With DFT-r2SCAN, we obtain for Sn<sub>2</sub>O(CN<sub>2</sub>) (tin(II) oxide carbodiimide) [No. 56] a phonon free energy at 50 K of 79 meV atom⁻¹, a phonon free energy at 100 K of 76 meV atom⁻¹, a phonon free energy at 200 K of 61 meV atom⁻¹, a phonon free energy at 298 K of 39 meV atom⁻¹, a phonon free energy at 600 K of -64 meV atom⁻¹ and a phonon free energy at 1000 K of -254 meV atom⁻¹.
With r²SCAN+SOC, we obtain for electrons in the conduction band of Au<sub>2</sub>BaS<sub>4</sub>Sn [No. 23] (remark: The undoped crystal's own electrons and holes change the coefficient by 10 μV/K or more up to 10¹⁸ per cm³ at 900 K, and the second set's often at heavier doping and lower temperature too. Those values hang on the gap, and on giving electrons and holes the same relaxation time. r2SCAN usually makes a gap too narrow. HSE06 gives these bands a gap of 1.46 eV) a maximum power factor per unit relaxation time (PF/τ) for Seebeck magnitudes ≥ 100 μV/K at 300 K of 2.6 ×10¹⁰ W/(m K² s) and a maximum power factor per unit relaxation time (PF/τ) for Seebeck magnitudes ≥ 100 μV/K at 600 K of 6.7 ×10¹⁰ W/(m K² s).
With DFT-HSE06, we obtain for Ca<sub>2</sub>NbO<sub>6</sub>Sc [No. 14] a high-frequency dielectric constant ε<sub>∞</sub> of 4.21, an optical refractive index of 2.05, a n<sub>max</sub> − n<sub>min</sub> of 0.017, an electronic zero-frequency reflectivity R(0) of 0.119 and an optical polarizability of 15.0 Å³ per formula unit.
With DFT-r2SCAN, we obtain for AlAsIn<sub>2</sub>Se<sub>3</sub> [No. 8] an index of refraction (polarization at polar angle 70° from z, azimuth 0° from x) of 2.667, a refractive index for light polarized along the b axis of 2.700 and an index of refraction (polarization at polar angle 20° from z, azimuth 180° from x) of 2.744.
With DFT-r2SCAN, we obtain for melilite-type Ba<sub>2</sub>Ge<sub>2</sub>OS<sub>6</sub>Zn a Ba c-axis RMS displacement at 298 K of 0.115 angstrom, an rms displacement of Ba perpendicular to c at 298 K of 0.109 angstrom, a Zn c-axis RMS displacement at 298 K of 0.111 angstrom, an rms displacement of Zn perpendicular to c at 298 K of 0.108 angstrom, a Ge c-axis RMS displacement at 298 K of 0.092 angstrom and an rms displacement of Ge perpendicular to c at 298 K of 0.093 angstrom.
Calculations on MgGa<sub>2</sub>O<sub>4</sub> (magnesium gallate) [No. 160] with DFT-r2SCAN (remark: signs depend on the cell's orientation) yield a clamped-ion electro-optic coefficient r<sub>33</sub> of -0.53 pm/V, a clamped-ion electro-optic coefficient r<sub>22</sub> of -0.38 pm/V, a clamped-ion electro-optic coefficient r<sub>51</sub> of 0.16 pm/V and a clamped-ion electro-optic coefficient r<sub>13</sub> of 0.15 pm/V.
Calculations on CrPS4 [C2/m] (at 300 K) with r²SCAN+rVV10 yield a median v<sub>g</sub> of heat-carrying phonons along the κ<sub>max</sub> direction of 3.0 km s⁻¹ and a median τ of heat-carrying phonons along the κ<sub>max</sub> direction of 24 ps.
With r²SCAN+rVV10, we obtain for BiCrSe<sub>3</sub> [No. 11] (300 K) a κ<sub>L</sub> along a of 5.5 W/(m·K), a lattice contribution to the b-axis thermal conductivity of 7.1 W/(m·K) and a lattice thermal conductivity κ<sub>l</sub> in the c direction of 0.99 W/(m·K).
With DFT-r2SCAN, we obtain for alpha-sodium monouranate a Na root mean square displacement (1D RMSD) at 0 K of 0.066 angstrom, a U root mean square displacement (1D RMSD) at 0 K of 0.028 angstrom and an O root mean square displacement (1D RMSD) at 0 K of 0.061 angstrom.
Calculations on mobile holes (h⁺) in Cd<sub>5</sub>O<sub>6</sub>Zn [No. 12] with r²SCAN+SOC (remark: The undoped crystal's own electrons and holes change the coefficient by 10 μV/K or more up to 10¹⁹ per cm³ at 300 K, up to 10²⁰ at 600 K and up to 10²⁰ at 900 K, and the second set's often at heavier doping and lower temperature too. Those values, of which some even have their sign reversed, hang on the gap, and on giving electrons and holes the same relaxation time. r2SCAN usually makes a gap too narrow. HSE06 gives these bands a gap of 1.02 eV) yield a Seebeck coefficient α for a doping density of 1e+18/cm³ at 300 K of 116 μV/K, a Seebeck coefficient α for a doping density of 1e+19/cm³ at 300 K of 529 μV/K, a Seebeck coefficient α for a doping density of 1e+20/cm³ at 300 K of 354 μV/K and a Seebeck coefficient α for a doping density of 1e+21/cm³ at 300 K of 172 μV/K.
With DFT-r2SCAN, we obtain for ordered Ga<sub>1.5</sub>Al<sub>0.5</sub>O<sub>3</sub> [No. 148] an average self-force constant of Ga of 295 N/m, an average self-force constant of Al of 299 N/m and an average self-force constant of O of 258 N/m.
With HSE06+SOC, we obtain for mobile holes (h⁺) in LaMgSn<sub>2</sub> [No. 121] a Seebeck coefficient α for a doping density of 1e+18/cm³ at 300 K of -1 μV/K, a Seebeck coefficient α for a doping density of 1e+19/cm³ at 300 K of -1 μV/K, a Seebeck coefficient α for a doping density of 1e+20/cm³ at 300 K of 1 μV/K and a Seebeck coefficient α for a doping density of 1e+21/cm³ at 300 K of 14 μV/K.
Calculations on CaSc<sub>2</sub>O<sub>4</sub> (calcium scandate) [No. 227] with DFT-r2SCAN yield a closest Sc–O contact distance of 2.13 angstrom and a closest Ca–O contact distance of 2.22 angstrom.
When Al3LuO8Pb2 (Pn-3m) is measured, the volume is 14.59 Å³/atom (diffraction). With DFT-r2SCAN, we obtain for Al<sub>3</sub>LuO<sub>8</sub>Pb<sub>2</sub> [No. 224] a V/N of 15 Å³/atom.
With DFT-r2SCAN, we obtain for ZnO [P63mc] (remark: signs depend on the cell's orientation) a clamped-ion electro-optic coefficient r<sub>33</sub> of 4.80 pm/V, a clamped-ion electro-optic coefficient r<sub>13</sub> of -2.24 pm/V and a clamped-ion electro-optic coefficient r<sub>51</sub> of -2.24 pm/V.
With r²SCAN+rVV10 and r²SCAN, we obtain for C10H10LiNO3 [C2, #5] (remark: signs depend on the cell's orientation) a piezoelectric stress coefficient e<sub>34</sub> of 0.05 C/m2 and a piezoelectric stress coefficient e<sub>36</sub> of 0.03 C/m2.